Calculated properties

When CsNa2P (Pmmn) is calculated with AM05 (remark: without LO-TO splitting), the highest optical phonon frequency at Γ is 222 cm⁻¹.
When cubic HfMnCuRh (F-43m) (in the unit cell of HfMnIrRh) is calculated with r²SCAN (remark: without LO-TO splitting), the highest optical phonon frequency at Γ is 191 cm⁻¹.
We ran r2SCAN+D3(BJ) on monoclinic tetrafluoroethylene (P2_1/c) (external pressure of 3 GPa) and found that its cell volume per atom is 10.4 Å^3/atom.
When trigonal In2GaAsSb2 (P3m1) (+0.75% (0001) biaxial strain) is calculated with r²SCAN, the a-axis lattice constant is 4.466 angstrom, the c is 21.67 angstrom, the ρ is 5.482 g cm⁻³, the average nearest-neighbor distance is 2.684 angstrom, the d_min(In–first shell) is 2.639 angstrom and the longest In bond length in the first coordination shell is 2.848 angstrom.
We ran PET-OMAD-S (machine-learned potential) on Be4SO3 (Cm) and found that its bulk modulus B is 162 GPa.
When cubic Al4N3P (P-43m) (external pressure of 16 GPa) is calculated with GGA-PBEsol, the cell volume per atom is 11.6 Å^3/atom.
We ran GGA-PBEsol on Ga3BAsBi3 (Cm) and found that its cell volume per atom is 26.1 Å^3/atom.
When monoclinic BiInF4 (C2/c) is calculated with rMS-RPBEl, the calculated band gap is 2.19 eV.
We ran HSE on orthorhombic BaCaMo4O8 (Amm2) and found that its calculated band gap is 0.00 eV.
When rhombohedral PbBi2S4 (R-3m) is calculated with rVV10, the bulk modulus B is 41 GPa. Experimentally, PbBi2S4 (galenobismutite, Pnma) has a bulk modulus of 43.9 GPa (single crystal, single-crystal X-ray diffraction).
When Pb2Si5C (Cmm2) is calculated with PET-OMat-S (machine-learned potential), the bulk modulus B is 66 GPa.
When hexagonal close-packed iridium is calculated with HSE, the cell volume per atom is 14.1 Å^3/atom. Measurements on Ir (Fm-3m) find a volume of 14.15 Å³/atom (diffraction).
We ran r²SCAN on YAl2GaN4 (Pmm2) and found that its minimum optical phonon frequency ω_min at the Γ point (imaginary modes negative) is 131.2 cm⁻¹, its mean high-frequency relative permittivity is 5.400 and its isotropically averaged refractive index n(λ → ∞) is 2.324.
We ran HLE16 on InPO4 (I41/amd) and found that its electron effective mass is 0.42 m0.
We ran r²SCAN on trigonal Al2BP3 (P3m1) (-0.5% (0001) biaxial strain) and found that its strain component in the direction normal to (0001) is 0.211 %.
When monoclinic Te4Sb3AsI4 (Cm) is calculated with rVV10, the a-axis lattice constant is 13.62 angstrom, the unit cell dimension b is 8.596 angstrom, the c is 10.07 angstrom, the ρ is 5.460 g cm⁻³, the average nearest-neighbor distance is 3.004 angstrom and the conventional unit-cell parameter β is 131.3 degrees.
We ran WC on AuZn2 (C2/m) and found that its formation energy per atom is -0.17 eV/atom.
When monoclinic Cu2CdSiSe2Te2 (C2) is calculated with PET-MAD-S 1.6 (machine-learned potential), the minimum optical phonon frequency ω_min at the Γ point (imaginary modes negative) is 46.72 cm⁻¹.
When orthorhombic TiGeSi2O8 (Immm) (-1.6% (001) biaxial strain) is calculated with r²SCAN, the longest Ge bond length in the first coordination shell is 1.956 angstrom and the strain component in the direction normal to (001) is 0.393 %.
We ran MS1 on Ca2PdAgP2 (P-6m2) and found that its density of states within about 0.2 eV of the Fermi energy is 0.189 states/eV per atom.
When tetragonal Sr2Ca2Bi2S (I4/mmm) (uniaxial strain ε = -4.5% along [001]) is calculated with r²SCAN, the minimum optical phonon frequency ω_min at the Γ point (imaginary modes negative) is 36.51 cm⁻¹.
We ran r²SCAN on KTlCu4Nb2S8 (Pm) (+2% biaxial strain in the (100) plane) and found that its longest Nb bond length in the first coordination shell is 2.333 angstrom and its strain component in the direction normal to (100) is -0.678 %.
We ran HSE03 on MgHgSe2 (P-4m2) (remark: doubtful: it includes the strain energy of another functional's geometry) and found that its E_mix (ref. MgSe and HgSe, both F-43m) is 8.797 meV atom⁻¹.
We ran r²SCAN on tetragonal SrHfIr2Al (I-4m2) and found that its cell volume per atom is 20.8 Å^3/atom.